Simulation summary

compound & space group & case & functional & result & experimental value \\
\hline
monoclinic K6FeSb5S12 & C2, #5 & - & HSE06 hybrid DFT & computed electronic band gap 1.95 eV & - \\
triclinic Cd3SnTe5 & P1, #1 & (1-10) facet & r2SCAN+rVV10 & specific surface energy 0.44 J/m^2 & - \\
Sn2S3 & R-3 & orbitals: S Sn & r2SCAN+rVV10 & E_exfol 18.7 meV/Å²; S s-orbital character of the VBM in the freestanding monolayer 0.00 %; proportion of sulfur p states at the top of the valence band of a free-standing single layer 60 %; Sn s-orbital character of the VBM in the freestanding monolayer 20 %; proportion of tin p states at the top of the valence band of a free-standing single layer 18 %; monolayer CBM S(s) fraction 3 % & - \\
CaBe2Ge2-type ThCo2P2 & - & - & r2SCAN meta-GGA & density 9.32 g cm⁻³; energy relative to the most stable decomposition products -58 meV per atom; cohesive energy 5.47 eV per atom; DOS at E_F 0.29 per eV per atom & - \\
C54 TiGe2 & Fddd & - & DFT-LDA & volume per atom 15.1 Å^3/atom & volume = 15.97 Å³/atom (diffraction) \\
monoclinic BTe & C2/m, #12 & - & r2SCAN meta-GGA & volume per atom 22.4 Å^3/atom & - \\
monoclinic BaLa3Ga4 & P2_1/m, #11 & - & r2SCAN+rVV10 & bulk modulus B 39 GPa & - \\
monoclinic MoIn31Sn16Te16 & P2, #3 & - & r2SCAN+rVV10 & density 5.53 g cm⁻³; energy relative to the most stable decomposition products 67 meV per atom; cohesive energy 3.02 eV per atom; DOS at E_F 0.00 per eV per atom & - \\
tetragonal Bi31CmO16Se32 & P4mm, #99 & - & r2SCAN+rVV10 & E_form -0.79 eV per atom & - \\
In2SbSe2 & P-3m1 & - & r2SCAN+rVV10 & volume per atom 30.9 Å^3/atom & - \\
Cs2BeI4 & P21/m & - & r2SCAN+rVV10 & elastic shear modulus 5 GPa; Young's modulus 14 GPa & - \\
trigonal Zr4NbHgCdTlB8 & P3m1, #156 & - & r2SCAN meta-GGA & Wulff-averaged surface energy 0.86 J/m^2; area fraction of the dominant facet family in the Wulff shape 74 %; flatness of the minimum-surface-energy crystal shape 5.25; elongation of the Wulff shape 1; sphericity Ψ of the equilibrium particle shape 0.59; 5 nm particle formation energy -0.617 eV per atom & - \\
hexagonal Sc4InGa & P-6m2, #187 & (11-24) facet & r2SCAN meta-GGA & work function 3.71 eV & - \\
triclinic Ag2Te3O8 & P-1, #2 & - & r2SCAN meta-GGA & density 6.18 g cm⁻³; cohesive energy 3.49 eV per atom & - \\
orthorhombic SrCo2O4 & Pmmn, #59 & - & HSE06 hybrid DFT & volume per atom 11.4 Å^3/atom & - \\
trigonal Si4O7 & P3_2, #145 & - & HSE06 hybrid DFT & computed smallest valence-to-conduction band separation at the same k-point 4.14 eV; density 2.63 g cm⁻³; energy relative to the most stable decomposition products 103 meV per atom & - \\
beta-YF3-type samarium trifluoride & - & - & r2SCAN (on a learned potential's structures, which DFT didn't relax again where its forces were small, with any size correction from that potential's own relaxations) & fluorine vacancy migration energy for three-dimensional diffusion 0.26 eV & - \\
stannite AZTS & - & - & r2SCAN meta-GGA & E_form -0.48 eV per atom & - \\
monoclinic Ag2Ge2O7 & C2/c, #15 & - & r2SCAN meta-GGA & E_form -0.87 eV per atom & - \\
YOF & Pnma & - & PBE0 & E_form -4.01 eV per atom & YOF (R-3m): formation enthalpy = -1235 kJ/mol (powder, 298 K, oxide melt drop solution calorimetry) \\
rhombohedral lithium metaantimonate & R-3, #148 & - & HSE06 hybrid DFT & computed smallest valence-to-conduction band separation at the same k-point 5.06 eV & - \\
Mo2Tc2C3 & P63/mmc & (20-21) surface & r2SCAN meta-GGA & specific surface energy 3.27 J/m^2 & - \\
Hf3TiN2 & Amm2 & (131) surface & r2SCAN meta-GGA & specific surface energy 2.44 J/m^2 & - \\
TeSe5 & C2 & - & HSE06 hybrid DFT & computed electronic band gap 1.39 eV & - \\